Calculated properties

Q: What does PBEsol give for monoclinic Zr3MoC4 (space group C2/m)?
A: The near-Fermi-level density of states (DOS, window half-width ≈ 0.2 eV) is 0.351 states/eV per atom.

Q: What does PBEsol give for Fe2AlB2 MAB phase?
A: The near-Fermi-level density of states (DOS, window half-width ≈ 0.2 eV) is 0.477 states/eV per atom, the near-E_F spin polarization is -12.02 % and the highest spin magnetic moment among all atomic sites is 1.249 μB.
In the lab, it shows an ordered moment of 1.19 μB (powder, for Fe, 2 K, saturation magnetization per Fe atom).

Task: estimate the PBEsol result for tetragonal SiTa (space group I-4m2).
Answer: near-Fermi-level density of states (DOS, window half-width ≈ 0.2 eV) 0.542 states/eV per atom

Q: What does r2SCAN give for trigonal CoNi2Si6 (space group P-3m1)?
A: The near-Fermi-level density of states (DOS, window half-width ≈ 0.2 eV) is 0.194 states/eV per atom.

Task: estimate the rSCAN result for NiAs-type molybdenum mononitride (biaxially strained by +1% in the (0001) plane).
Answer: near-Fermi-level density of states (DOS, window half-width ≈ 0.2 eV) 0.447 states/eV per atom and avg. Fermi velocity v_F 7.205 10⁵ m/s

Q: What does LDA give for trigonal manganese germanium nitride (MnGeN2) (space group P3m1) (biaxially strained by +2% in the (0001) plane) (remark: not the ground state)?
A: The near-Fermi-level density of states (DOS, window half-width ≈ 0.2 eV) is 0.573 states/eV per atom, the avg. Fermi velocity v_F is 2.301 10⁵ m/s, the near-E_F spin polarization is -35.13 % and the highest spin magnetic moment among all atomic sites is 2.204 μB.
Experimentally, unstrained MnGeN2 (phase not stated) has an ordered moment of 4.8 μB (for Mn, 4.2 K).

Task: estimate the WC result for TaN (space group P63mc).
Answer: near-Fermi-level density of states (DOS, window half-width ≈ 0.2 eV) 0.214 states/eV per atom

Task: estimate the PBEsol result for cubic lanthanum monotelluride (LaTe) (space group Pm-3m).
Answer: near-Fermi-level density of states (DOS, window half-width ≈ 0.2 eV) 0.962 states/eV per atom, avg. Fermi velocity v_F 3.941 10⁵ m/s, G_VRH 35.04 GPa, VRH Young's modulus 89.27 GPa, ΔE relative to the B1 phase 86.41 meV atom⁻¹ and Poisson's ratio from the Hill-averaged bulk and shear moduli 0.274

Task: estimate the RPBE result for orthorhombic Hf4ZrC2N3 (space group Imm2) ((001) plane strained biaxially by +3%, remaining dimensions unchanged).
Answer: near-Fermi-level density of states (DOS, window half-width ≈ 0.2 eV) 0.250 states/eV per atom

Q: What does WC give for orthorhombic FeCoMnNi (space group Pmmm) (remark: not the ground state)?
A: The near-Fermi-level density of states (DOS, window half-width ≈ 0.2 eV) is 1.366 states/eV per atom, the avg. Fermi velocity v_F is 2.569 10⁵ m/s, the near-E_F spin polarization is 37.49 % and the highest spin magnetic moment among all atomic sites is 1.623 μB.

Task: estimate the PBE result for L12-ordered Au3Cu (remark: doubtful).
Answer: near-Fermi-level density of states (DOS, window half-width ≈ 0.2 eV) 0.263 states/eV per atom

Task: estimate the LAK result for Mn2P (space group P-62m).
Answer: near-Fermi-level density of states (DOS, window half-width ≈ 0.2 eV) 0.671 states/eV per atom, near-E_F spin polarization -71.26 % and highest spin magnetic moment among all atomic sites 3.161 μB
As measured, it has an ordered moment of 0.84 μB (for Mn, the largest, on two thirds of the pyramidal Mn, by neutron diffraction, on a polycrystal).